formula	space group	theory	remark	average volume per atom [Å^3/atom]	experiment
Co₂ZnB	P2₁/m, no. 11	PET-OMat-S (machine-learned potential)	-	10	-
HfRhCuZn	F-43m, no. 216	r2SCAN meta-GGA	-	15	-
Hf4Ti2SiGe3	Amm2	HISS	-	18	-
Sr₂In₃	Fdd2, no. 43	DFT (PBEsol)	-	31	-
Hf3ZrSeTe7	Cm	rVV10	-	31	-
Rb₄Al₃InBi₄H₄	P3m1, no. 156	DFT (PBEsol)	-	28	-
LiCu₂TaS₄	P-42m, no. 111	SevenNet-0 (machine-learned potential)	-	23	-
FeCo₂Pt₅Ni₂	P2/m, no. 10	r2SCAN meta-GGA	-	13	-
La₄SbTe₂S	P2/m, no. 10	PET-MAD-S 1.6 (machine-learned potential)	-	32	-
Zr5C4N	Immm	PET-OMat-S (machine-learned potential)	-	13	-
MoCrAs₄	Cm, no. 8	r2SCAN meta-GGA	-	16	-
La₃IrNi₂Zn₃	P-62m, no. 189	r2SCAN meta-GGA	-	20	-
Mg₃La₂YAg₃	Amm2, no. 38	DFT (PBEsol)	-	24	-
Cs2OsO2F4	C2/m	DFT (PBEsol)	-	19	-
Ti₃Mn₅In	Imm2, no. 44	MACE-MPA-0 (machine-learned potential)	-	14	-
Ba₄Sr₃CaBi₄	I-42m, no. 121	r2SCAN meta-GGA	-	42	-
HfZr₅AlAs₂	Amm2, no. 38	PET-OMat-S (machine-learned potential)	-	20	-
Zr2Co2Au	P4/mbm	EAM (force field)	doubtful: it relaxed to a cell whose proportions differ from the given one's by over 8%	17	-
ZrTi3Fe4H4	Fmm2	r2SCAN meta-GGA	doubtful: the cells may be in different spin or electronic states, so their differences needn't come from the stated change	10	-
GaBP₂	P3m1, no. 156	PET-OMat-S+D3(BJ) (machine-learned potential)	-	16	-
Cu₃AgBi₂O₈	P-1, no. 2	DFT (PBEsol)	-	12	-
W2S3Te	P2/m	HSE06+D3	-	20	-
Zr₂Sc₄CoBi₂	Amm2, no. 38	r2SCAN+rVV10	-	22	-
Y₂Pt₂In₃	C2/m, no. 12	DFT (PBEsol)	-	22	-
Y₂RhPd	Fm-3m, no. 225	SevenNet-0 (machine-learned potential)	-	21	-
BaPd₂SnSb	P4/nmm, no. 129	r2SCAN meta-GGA	-	24	-
ilmenite-type magnesium metagermanate	R-3, no. 148	r2SCAN meta-GGA	-	10	volume 9.67 Å³/atom (diffraction)
Sn₆SSe₅	C2/m, no. 12	r2SCAN meta-GGA	-	27	-
ScPd₈	C2/m, no. 12	DFT (PBEsol)	-	15	-
Ti₂NbP	Cmcm, no. 63	HSE06 hybrid DFT	-	15	-
In3GaBP2As3	C2	DFT (PBEsol)	doubtful: it relaxed to a cell whose proportions differ from the given one's by over 8%	23	-
MgGeF4	P1	rVV10	-	14	-